When CSi$_{7}$ in Pmm2 is calculated with DFT-PBEsol, the bulk modulus is 106 GPa. We ran DFT-r2SCAN on Hf2SnGeO8 in P2 and found that its theoretical smallest direct gap is 3.916 eV. We ran PET-OMat-S (machine-learned potential) on Zn$_{3}$Sn in I4/mmm and found that its volume is 18.8 Å³/atom. We ran PBE+U on KCoInF$_{6}$ in Imma and found that its lattice constant a is 7.456 Å, its lattice constant b is 7.857 Å and its lattice constant c is 11.02 Å. When Ruddlesden–Popper Sr$_{3}$V$_{2}$O$_{7}$ in I4/mmm is calculated with revPBE, the volume is 12.9 Å³/atom. When BaMnF$_{4}$ (barium manganese fluoride) in Cmc2$_{1}$ (spins alternating (001) planes) is calculated with LDA+U (remark: doubtful: it includes the strain energy of another functional's geometry), the energy relative to the ferromagnetic start is -7.24 meV per Mn atom. We ran PET-MAD-S 1.6 (machine-learned potential) on CuInO$_{2}$ (copper indium oxide) in P6$_{3}$/mmc (on the lattice of CuScO2) and found that its bulk modulus is 186 GPa. When Na$_{4}$IrO$_{4}$ in I4/m (-1.2% uniaxial strain along [110]) is calculated with SevenNet-0 (machine-learned potential), the energy relative to the unstrained cell is 0.130 meV/atom and the uniaxial stress, positive in tension is -0.273 GPa. We ran GFN1-xTB (tight binding) on ordered Ga$_{0.5}$Al$_{0.5}$P in P3m1 (+1% uniaxial strain along [0001]) and found that its energy relative to the unstrained cell is 0.899 meV/atom and its uniaxial stress, positive in tension is 1.300 GPa. We ran DFT-PBE on an ultrathin sheet of GeS (germanium monosulfide) and found that its lowest optical phonon at the zone centre (negative if imaginary) is 86.98 cm⁻¹. When BaSnO3 in R-3c is calculated with SevenNet-l3i5 (machine-learned potential), the formation energy is -2.18 eV/atom. When Ta$_{2}$VC$_{3}$ in Immm (+2.4% biaxial strain in the (001) plane, other dimensions held) is calculated with DFT-r2SCAN, the density of states within about 0.2 eV of the Fermi level is 0.462 states/eV per atom, the energy relative to the unstrained cell is 28.16 meV/atom and the mean in-plane stress, positive in tension is 16.99 GPa. We ran DFT-r2SCAN on InGaN2 in P3m1 and found that its formation energy is -0.29 eV/atom. We ran SevenNet-0 (machine-learned potential) on TlBiTe2 in R-3m and found that its bulk modulus is 26 GPa. When Li$_{4}$Co$_{3}$TeO$_{8}$ in R-3m is calculated with PBE+U, the formation energy is -1.78 eV/atom. We ran DFT-PBE on Cd$_{4}$SnS$_{6}$ in Cc and found that its formation energy is -0.53 eV/atom. When Sn4Ge9Si3 in P3m1 (+1.5% uniaxial strain along [0001]) is calculated with GFN1-xTB (tight binding), the volume is 25.9 Å³/atom. We ran PW91 on MgZnGe2O6 in R3 (on the lattice of MgZnSn2O6) and found that its hole mass (harmonic mean over directions) is 1.931 m_e. We ran PBE+U on Ba6Cr2W3O18 in R-3m and found that its formation energy is -2.83 eV/atom. We ran MACE-MPA-0 (machine-learned potential) on MnFe$_{2}$Ni$_{5}$ in C222 (+1% biaxial strain in the (001) plane) and found that its energy relative to the unstrained cell is 2.490 meV/atom and its mean in-plane stress, positive in tension is 3.432 GPa. When TiIn$_{3}$O$_{6}$ in R3 is calculated with PET-OMat-S (machine-learned potential), the lowest optical phonon at the zone centre (negative if imaginary) is 102.4 cm⁻¹. We ran DFT-r2SCAN on LaZr$_{3}$Si$_{4}$ in Pm (-1.5% biaxial strain in the (001) plane) and found that its lattice constant a is 5.429 Å, its lattice constant b is 3.760 Å, its lattice constant c is 7.569 Å, its density is 5.644 g/cm³, its mean distance to the nearest neighbour is 2.616 Å and its shortest distance from Si to its first shell of neighbours is 2.435 Å. When ordered HfS$_{1.2}$Se$_{0.8}$ in P-3m1 (P-3m1 order with 40% unlike pairs) is calculated with PET-MAD-S 1.6+D3(BJ) (machine-learned potential), the energy relative to the P3m1 order is -0.453 meV/atom. When Ba$_{6}$PtSnO$_{2}$ in P4/mmm is calculated with DFT (LDA), the density of states within about 0.2 eV of the Fermi level is 0.579 states/eV per atom. When Zn3CdTe4 in P63mc is calculated with DFT-PBE (remark: doubtful: it includes the strain energy of another functional's geometry), the formation energy is -0.44 eV/atom. We ran DFT-PBEsol on ordered W$_{0.5}$Mo$_{0.5}$ in Cmmm and found that its density of states within about 0.2 eV of the Fermi level is 0.541 states/eV per atom and its mean Fermi velocity is 7.559 10⁵ m/s. We ran DFT-PBE on HfSi$_{3}$O$_{8}$ in Pmm2 and found that its theoretical smallest direct gap is 3.407 eV. When HfSnS$_{4}$ in P-4m2 is calculated with DFT-PBE (remark: doubtful), the density of states within about 0.2 eV of the Fermi level is 0.100 states/eV per atom. We ran BLYP on HfZr$_{2}$Nb$_{2}$N$_{5}$ in I4mm (at 5 GPa) and found that its density of states within about 0.2 eV of the Fermi level is 0.381 states/eV per atom. We ran PET-OMat-S (machine-learned potential) on anatase TiO2 in I41/amd (-1% biaxial strain in the (110) plane) (remark: without LO-TO splitting) and found that its highest zone-center phonon is 613 cm-1. In experiments on unstrained TiO2 (anatase, I41/amd), the highest zone-centre phonon is 639 cm⁻¹ (powder, Raman). We ran DFT-PBEsol on 2H-gallium arsenide (+3.6% uniaxial strain along [11-20]) and found that its theoretical smallest direct gap is 0.207 eV. Measurements on unstrained GaAs (zincblende, F-43m) find a band gap of 1.43 eV. We ran MACE-MPA-0 (machine-learned potential) on Sc$_{3}$Ta$_{3}$Al$_{2}$N$_{2}$ in Amm2 (+3% uniaxial strain along [100]) and found that its energy relative to the unstrained cell is 6.387 meV/atom and its uniaxial stress, positive in tension is 4.318 GPa.